With r²SCAN, we obtain for Au3Ta [Pm-3m, cubic] a density of states within about 0.2 eV of the Fermi energy of 1.640 states/eV per atom, an average band velocity magnitude at E_F of 2.249 10⁵ m/s, an elastic stiffness coefficient c11 of 174.4 GPa, an elastic stiffness coefficient c12 of 184.7 GPa and an elastic stiffness coefficient c44 of 5.77 GPa.
Calculations on NbBaP2O8 [P-3m1, trigonal] (+3.38% shear strain between [0001] and [1-100]) with PBEsol+DMFT yield a long-time d-shell moment in the paramagnet (maximum over sites) of 0.889 μB and a maximum instantaneous local moment of a d shell of 1.490 μB.
Calculations on ordered In0.75Ga0.25PO4 [C2, monoclinic] with MN15-L (remark: doubtful) yield a harmonic average of the effective mass of holes over crystal directions of 2.391 mₑ.
Calculations on In2Cu4Au3 [C2/m, monoclinic] with HSE yield a density of states within about 0.2 eV of the Fermi energy of 0.238 states/eV per atom.
With LDA (VWN), we obtain for silicon diselenide [P-3m1, trigonal] (+0.75% biaxial strain in the (0001) plane) a calculated minimum direct energy gap of 1.072 eV.
In experiments on NaGaO2 (Pna21), the volume is 13.12 Å³/atom (diffraction). Calculations on NaGaO2 [P63/mmc] with r²SCAN yield a volume per atom of 12.3 A^3/atom.
Calculations on MnCuTl2Cl6 [C2/m, monoclinic] (spins up-up-down) with GGA-PBEsol yield a calculated band-gap energy of 0.00 eV.
With r²SCAN, we obtain for Pb2CdS3 [Immm] a calculated minimum direct energy gap of 1.572 eV.
Calculations on Pb4Zn2S3Se3 [C2/m] with r²SCAN yield a harmonic average of the effective mass of holes over crystal directions of 0.228 mₑ.
Calculations on ordered MnRu2Sb0.25As0.75 [Pm-3m, cubic] with GGA-PBEsol yield a density of states within about 0.4 eV of the Fermi energy of 0.608 states/eV per atom, a spin polarization near the Fermi level of 75.61 % and a highest spin magnetic moment among all atomic sites of 3.393 μB.
Calculations on CrCs2ClBr5 [I4mm, tetragonal] with SOGGA yield a net magnetization of 0.23 μ_B/atom.
Calculations on C9H8INO2S [P-1, triclinic] (at 1.5 GPa) with r2SCAN+D3(BJ) yield a largest H–ligand distance in the first coordination shell of 1.092 Å and a volume change of -9.391 %.
Calculations on LaAu2ScO4 [C2/m] with GGA-PBEsol yield a volume per atom of 16.2 A^3/atom.
With rMS-RPBEl, we obtain for Pt3Fe4Mn [Pm, monoclinic] (+2% biaxial strain in the (001) plane) a net magnetization of 0.00 μ_B/atom.
Calculations on sulfuryl chloride [Fdd2, orthorhombic] with HSE06+D3 yield a volume per atom of 22.3 A^3/atom.
Calculations on Sn2In4FeSc2 [I4/mmm, tetragonal] with HSE yield a volume per atom of 22.3 A^3/atom.
With MS1, we obtain for Pd2USi2 [I4/mmm, tetragonal] (+3.6% biaxial strain in the (001) plane) a net magnetization of 0.00 μ_B/atom.
With DD-r2SCANH, we obtain for LaSH [P-6m2, hexagonal] (at 9 GPa) a calculated minimum direct energy gap of 3.497 eV.
With DFT-LDA, we obtain for Ag5Au2 [I4/mmm] (remark: doubtful: it includes the strain energy of another functional's geometry) an E_form of 0.02 eV/atom.
In experiments on unstrained BaGe2 (orthorhombic, Pnma), the band gap is 1.0 eV. Calculations on barium digermanide [P6/mmm, hexagonal] (on the lattice of BaSi2) with HSE yield a calculated band-gap energy of 0.00 eV.
With r²SCAN, we obtain for NbSi3C4 [R3m, rhombohedral] a volume per atom of 11.3 A^3/atom.
With WC, we obtain for inverse Heusler Mn2CoSi [F-43m] an E_form of -0.39 eV/atom.
Calculations on Sc4C3 [I-43d, cubic] (+0.5% biaxial strain in the (001) plane) with HSE yield a calculated band-gap energy of 1.05 eV.
Experiment gives IrTi (P4/mmm) at ambient pressure a volume of 14.74 Å³/atom (diffraction). Calculations on IrTi [Pm-3m, cubic] (at 4 GPa) with GGA-PBEsol yield a volume per atom of 14.4 A^3/atom.